PET-OMat-S (machine-learned potential) run on SnGeSi2P4 (space group I-4, No. 82) finished: lowest optical phonon at the zone centre (negative if imaginary) = 73.70 cm⁻¹
DFT (PBEsol) run on Al2Cu (space group I4/mmm, No. 139), -2% strain applied along the [100] axis finished: volume = 14 Å³/atom; vs measured: unstrained Al2Cu (I4/mcm): volume 14.96 Å³/atom (diffraction)
BLYP+D3(BJ) run on ferroelectric NaNO2, +1.6% strain along [001], no Poisson relaxation finished: energy relative to the unstrained cell = 0.820 meV/atom, uniaxial stress, positive in tension = 1.267 GPa
SCAN run on Rb2Te (space group P63/mmc, No. 194), at 6 GPa (remark: doubtful) finished: mean electron mass = 0.32 m_e
DFT (PBEsol) run on MnCo4Ni3 (space group P-4m2, No. 115), (100)-plane biaxial strain: +1.6% finished: net moment = 1.4 μB/atom
CHGNet 0.3.0 (machine-learned potential) run on Fe2Co3Pt3 (space group P-4m2, No. 115), (001)-plane biaxial strain: -0.8% finished: energy relative to the unstrained cell = 0.257 meV/atom, mean in-plane stress, positive in tension = -0.384 GPa
DFT-LDA run on wurtzite SiGe, -1.5% strain applied along the [1-100] axis finished: theoretical smallest direct gap = 0.600 eV
DFT (PBEsol) run on Na2YAgBr6 (space group Fm-3m) finished: energy of formation = -1.4 eV/atom
DFT (PBEsol) run on Fe3Co2 (space group Fmmm), +1% biaxial strain in the (100) plane finished: volume = 11 Å³/atom
DFT (PBE) run on Al4P3Sb (space group Amm2, No. 38) finished: theoretical band gap = 0.4 eV
DFT (PBE) run on Y2CdS4 (space group I-42d, No. 122), in the La2CdS4 lattice finished: mean distance to the nearest neighbour = 2.629 Å, mean distance from the Y site to its 6 nearest neighbours = 2.797 Å
DFT (PBEsol) run on K4InTaCl12 (space group R-3m, No. 166), (0001)-plane biaxial strain: -1.5% (remark: doubtful) finished: hole mass (harmonic mean over directions) = 1.389 m_e